Simulation summary

Crystal	Symmetry	System	measured	Theory	Remark	Result
GaBSb2	R3m, No. 160	-	-	r²SCAN	-	density 5.756 g/cm³; mean distance to the nearest neighbour 2.388 Å; lattice constant a 4.021 Å; lattice constant c 20.03 Å; mean distance from the Ga site to its 4 nearest neighbours 2.569 Å
Sn7Ge	P-43m	-1.5% biaxial strain in the (110) plane	-	GGA-PBE	-	density 5.449 g/cm³; mean distance to the nearest neighbour 2.767 Å; shortest distance from Sn to its first shell of neighbours 2.715 Å; longest distance from Sn to its first shell of neighbours 2.860 Å; strain normal to the (110) plane 1.046 %
Mg2TiMnO6	P4/mmm	-	-	DFT-LDA	not the ground state	density 4.042 g/cm³; mean distance to the nearest neighbour 1.970 Å; lattice constant a 3.713 Å; lattice constant c 7.373 Å; mean distance from the Mg site to its 12 nearest neighbours 2.620 Å
hcp Sn	P63/mmc	-	Sn (β (white), I41/amd): density = 7.31 g/cm³ (293 K)	GGA-PBE	-	density 7.108 g/cm³; mean distance to the nearest neighbour 3.362 Å; lattice constant a 3.434 Å; lattice constant c 5.432 Å; shortest distance from Sn to another atom 3.362 Å
Cs3SbAsBr9	P3m1	-	-	GGA-PBE	-	density 3.987 g/cm³; mean distance to the nearest neighbour 2.963 Å; lattice constant a 8.036 Å; lattice constant c 9.791 Å; mean distance from the Br site to its first shell of neighbours 2.773 Å
wurtzite cadmium(II) telluride	P63mc, No. 186	-	density = 5.9 g/cm³ (wurtzite, 300 K), a = 4.57, c = 7.47 Å	GGA-PBEsol	-	density 5.831 g/cm³; mean distance to the nearest neighbour 2.809 Å; lattice constant a 4.583 Å; lattice constant c 7.516 Å; mean distance from the Te site to its 4 nearest neighbours 2.810 Å
ordered Zr0.5Ti0.5CoAs	P-4m2, No. 115	-	-	r²SCAN	-	density 7.324 g/cm³; mean distance to the nearest neighbour 2.453 Å; lattice constant a 4.025 Å; lattice constant c 5.694 Å; mean distance from the As site to its 4 nearest neighbours 2.465 Å
Sn3S2Se	C2/m, No. 12	C2/m atomic arrangement	-	GGA-PBEsol	-	density 5.662 g/cm³; mean distance to the nearest neighbour 2.872 Å; lattice constant a 7.102 Å; lattice constant b 12.32 Å; lattice constant c 7.106 Å; β of the conventional cell 109.6 °